Benchmark for Cs7O (P-6m2)

Volume
- calculated, r2SCAN meta-GGA: 93.95 Å³/atom
- experiment: 87.07 Å³/atom (diffraction)